Calculated properties

Calculations on Rb2TeCl4I2 (space group I4/m) with DFT-PBEsol yield an ε(0) of 8.0.
Calculations on K2TeO4 (space group No. 139) with DFT-PBEsol yield an ε(0) of 13.4.
Calculations on Li3N (space group P6/mmm) (-2% biaxial strain in the (0001) plane) with DFT-PBEsol yield an ε(0) of 10.6. In experiments on unstrained Li3N (P6/mmm), the static permittivity is 6 (along c, infrared reflectivity).
With DFT-PBEsol, we obtain for In2Si2O7 (space group No. 12) (under uniaxial strain of -1% in the [001] direction) an ε(0) of 9.4.
Calculations on Hf5SnN8 (space group F-43m) with DFT-PBEsol (remark: doubtful: two programs disagree under PBEsol) yield an ε(0) of 53.1.
Calculations on ordered Hf0.5Ti0.5O2 (space group No. 113) (-0.5% (001) biaxial strain) with DFT-PBEsol yield an ε(0) of 107.6. As measured, unstrained Hf0.5Ti0.5O2 (alloy, Pbcn) has a static permittivity of 33 (293 K, dielectric measurement at 1 kHz).
With DFT-PBEsol, we obtain for Na2ZnSiSe4 (space group I-42m) an ε(0) of 8.0.
With DFT-PBEsol, we obtain for ordered Rb0.5K0.5N3 (space group No. 97) an ε(0) of 6.1.
Calculations on Cs6H2ClF3 (space group Cm) with DFT-PBEsol yield an ε(0) of 11.7.
Calculations on Na2BePbP2 (space group No. 156) with DFT-PBEsol (remark: doubtful) yield an ε(0) of 16.4.
Calculations on Ag3NbSeTe3 (space group No. 160) with DFT-PBEsol yield an ε(0) of 8.1.
With DFT-PBEsol, we obtain for BaGeV2O8 (space group No. 164) an ε(0) of 12.3.
Calculations on ZnSiO3 (space group Ibam) (+2% uniaxial strain along [001]) with DFT-PBEsol yield an ε(0) of 5.7.
With DFT-r2SCAN, we obtain for α-UCdO4 (biaxially strained by +4.5% in the (0001) plane, cell otherwise fixed) an ε(0) of 31.2.
With DFT-PBEsol, we obtain for CdScPS (space group No. 160) an ε(0) of 11.8.
With DFT-PBEsol, we obtain for Na5NpO6 (space group C2/m) (+2.25% biaxial strain in the (100) plane, other dimensions held) an ε(0) of 14.6.
With DFT-PBEsol, we obtain for BeHgSiSe4 (space group No. 82) (remark: doubtful) an ε(0) of 12.8.
With DFT-PBEsol, we obtain for InAlO3 (space group No. 161) (-1% (0001) biaxial strain) an ε(0) of 13.0.
Calculations on Cs2PbCl2At2 (space group No. 139) with DFT-PBEsol yield an ε(0) of 11.2.
Calculations on Cu2InAlO4 (space group P2/m) with DFT-PBEsol (remark: doubtful) yield an ε(0) of 9.5.
Calculations on LaYScAlO6 (space group No. 146) (biaxially strained by +1.6% in the (0001) plane, cell otherwise fixed) with DFT-PBEsol yield an ε(0) of 26.6.
With DFT-PBEsol, we obtain for MgTe (space group F-43m) (+1% biaxial strain in the (110) plane, other dimensions held) an ε(0) of 8.0. As measured, unstrained MgTe (β, wurtzite, P63mc) has a static permittivity of 6.1.
Calculations on CsAgPtF6 (space group No. 149) with DFT-PBEsol yield an ε(0) of 5.6.
Calculations on Lu3NbO7 (space group No. 62) with DFT-r2SCAN yield an ε(0) of 24.9.
With DFT-PBEsol, we obtain for BeMg3S4 (space group No. 215) an ε(0) of 7.2.
With DFT-PBEsol, we obtain for LiScSn2O6 (space group R3) an ε(0) of 14.4.
Calculations on MgZn2O3 (space group No. 119) (+1% (110) biaxial strain) with DFT-PBEsol yield an ε(0) of 8.4.
Calculations on Zn2Al2N2SO (space group No. 6) with DFT-PBEsol (remark: doubtful) yield an ε(0) of 12.5.
With DFT-PBEsol, we obtain for LuSF (space group R-3m) an ε(0) of 14.9.
Calculations on BaBiPO6 (space group P312) with DFT-PBEsol yield an ε(0) of 13.1.
With DFT-r2SCAN, we obtain for Li2ZnTi3O8 (space group No. 198) (biaxially strained by +1.6% in the (001) plane, cell otherwise fixed) an ε(0) of 35.6. When unstrained Li2ZnTi3O8 (P4332) is measured, the static permittivity is 26.68 (ceramic, microwave frequency, molten-salt powder, sintered at 975 C).
Calculations on Na2SrSe2 (space group No. 164) with DFT-PBEsol yield an ε(0) of 9.3.